Calculated properties

crystal; space group; case; method; remark; V/N [A^3/atom]; experiment
monoclinic SnMgGe2N4; Cm; -; PBEsol; -; 13.3; -
orthorhombic SnSi5; Imm2; under 1 GPa; PBEsol; -; 21.8; -
rhombohedral ordered CdS0.5Se0.5; R-3m; -; optB88-vdW; -; 22.0; -
Ti6AlSiC4; P-6m2; -; PBEsol; -; 12.1; -
cubic Ta3Ag; Pm-3n; -; EAM (force field); -; 18.7; -
cubic LiSrTiH6; F-43m; -3% [111] uniaxial strain; PET-OMat-S+D3(BJ) (machine-learned potential); -; 11.9; -
tetragonal Cu2FeSnS4; I-42m; +3% [110] uniaxial strain; LDA; -; 18.8; unstrained Cu2FeSnS4 (I-42m): volume 19.91 Å³/atom (diffraction)
orthorhombic Zr2TaCo2Si3; Cmc21; -; PET-OMat-S (machine-learned potential); -; 15.0; -
monoclinic InYAlN3; P21; -; PET-OMat-S+D3(BJ) (machine-learned potential); -; 14.2; -
trigonal HgSiNP; P3m1; +0.75% [11-20] uniaxial strain; PBE; -; 17.8; -
orthorhombic Sb2WO6; Aea2; -; MACE-MPA-0+D3(BJ) (machine-learned potential); doubtful: it relaxed to a cell whose proportions differ from the given one's by over 8%; 14.2; Sb2WO6 (P-1): volume 14.04 Å³/atom (295 K, diffraction)
orthorhombic ordered In0.5Ga0.5Se0.25Te0.75; Fmm2; -1.5% (100) biaxial strain; RPBE; -; 31.9; -
Fe3Co3Ni2; Pmmm; at 2 GPa; PBEsol; -; 10.6; -
rhombohedral ordered Sn0.5Ge0.5; R-3m; +1% (0001) biaxial strain; PBEsol; -; 29.2; -
GaAl2N2P; P21; +3% uniaxial strain along [100]; PBEsol+D3; -; 13.5; -
rhombohedral HgGeO3; R32; -2% (0001) biaxial strain; WC; -; 11.6; -